Computed values

Ho2ScNi2 in R-3, (2-1-16) face, spin-restricted
functional: r²SCAN
vacuum work function: 3.32 eV

CaB2O4 in I422
functional: r²SCAN
magnetic moment: 0.00 μB/atom

NiGaSi in F-43m, H in an interstitial position
functional: r²SCAN
net spin moment change of the simulation cell after inserting one hydrogen atom: 0.00 Bohr magnetons

SrBi2O6 in P-31m
functional: r²SCAN
magnetic moment: 0.00 μB/atom

Co2AlGe in Pmma
functional: r²SCAN
largest site-resolved magnetic moment: 0.82 Bohr magnetons
J_s: 0.34 T
unsigned degree of spin polarisation at E_F: 39 %
energy advantage of parallel spin alignment over the best alternative arrangement: 49 meV per magnetic atom

2H-LiTaS2
functional: HSE06 with spin-orbit coupling
E_g,dir − E_g (HSE06+SOC): 0.79 eV
HSE06 band gap reduction due to spin-orbit coupling: 0.02 eV

MgSnI4 in P2/m
functional: r²SCAN
bulk elastic modulus: 10 GPa

ScAl7O12 in R3
functional: r²SCAN
ρ_calc: 3.99 g/cm³
energy relative to competing phases: 40 meV/atom
cohesive energy per atom: 6.50 eV per atom

Ca3Cd2O5 in Immm, H in an interstitial position
functional: the study of a defect in DD-RSH-CAM (with r²SCAN+rVV10's lattice and size correction)
defect acceptor level above the VBM (DD-RSH-CAM): 4.40 eV
deepest defect level from the nearest band edge (DD-RSH-CAM): 0.10 eV
interstitial H donor level below the CBM (DD-RSH-CAM): 0.10 eV
ΔE_form(H_i, q = +1, E_F = E_VBM) from DD-RSH-CAM with a H2(g) reservoir: -2.07 eV

Ga2Al4O9 in C2/c
functional: HSE06
formation enthalpy: -2.73 eV per atom

Ga4(OH)8Cl3F in P1
functional: r²SCAN
E_ST(h⁺): 1.45 eV
depth of the in-gap state of the self-trapped hole: 3.76 eV

Cd14GeSe16 in I-42m, Cu in an interstitial position
functional: r²SCAN+rVV10
relaxation volume Ω_rel of an interstitial copper atom: 14.6 Å^3
net spin moment change of the simulation cell after inserting one copper atom: 0.93 Bohr magnetons

NaTaN2 in R-3m
functional: r²SCAN+rVV10
formation enthalpy: -1.16 eV per atom

PbAs2O6 in P-31m
functional: HSEsol
calculated E_gap: 4.05 eV

BaAgC8 in P6mm
functional: r²SCAN+rVV10
atomic volume: 15.3 Å^3/atom

La6SnTe7 in P21, (100) face
functional: the study of adsorption in HSE06+D4 (starting from r²SCAN+rVV10's structures)
remark: at this coverage
H adsorption energy (HSE06+D4): -0.37 eV

Ag3VO4 in C2/c, (10-1) face
functional: r²SCAN
surface formation energy: 0.46 J/m^2

GaAl4N5 in R3m, (10-11) face
functional: r²SCAN+rVV10
remark: may be polar
surface formation energy: 2.84 J/m^2

Zr3Co39Ga38 in P4/m
functional: r²SCAN
formation enthalpy: -0.19 eV per atom

CuCoS2 in I-42d
functional: r²SCAN
atomic volume: 17.2 Å^3/atom

RbIn3Ga2O8 in R-3m, (0001) face
functional: r²SCAN
remark: may be polar
surface formation energy: 1.97 J/m^2

NiCd4 in Im-3m, (110) face
functional: r²SCAN
remark: on (110), O nearest to Cd, H to Ni
r2SCAN E_act for surface dissociation of H2O (gas-phase initial state): 0.54 eV
r2SCAN H2O* dissociation barrier: 0.80 eV
r2SCAN transition-state energy for H2O dissociation: 0.54 eV

MgVP4O12 in C2/c
functional: r²SCAN+U
bulk elastic modulus: 67 GPa

SrCa3Lu8O16 in Pmn21
functional: r²SCAN
atomic volume: 13.3 Å^3/atom

Ti2GeO6 in P42/mnm
functional: DD-r²SCANH with spin-orbit coupling
calculated E_gap: 3.29 eV

LiMoSe2 in P-1
functional: HSE06+D3
calculated minimum direct band gap: 1.29 eV
calculated E_gap with SO coupling: 1.19 eV
ρ_calc: 6.62 g/cm³
energy relative to competing phases: 63 meV/atom

BPS4 in P21
functional: r²SCAN+rVV10
atomic volume: 20.1 Å^3/atom
experiment: BPS4 (I222): volume 22.15 Å³/atom (diffraction)

Cs2HgSiTe4 in C2
functional: HSE06
calculated minimum direct band gap: 2.18 eV

CaAu2ZrO4 in P2/c
functional: r²SCAN
magnetic moment: 0.00 μB/atom

Mg15CdO16 in R-3m
functional: HSE06
magnetic moment: 0.00 μB/atom

LiPt2 in P-3m1
functional: r²SCAN+rVV10
magnetic moment: 0.00 μB/atom

LiCaAlN2 in P2/m
functional: HSEsol
atomic volume: 11.1 Å^3/atom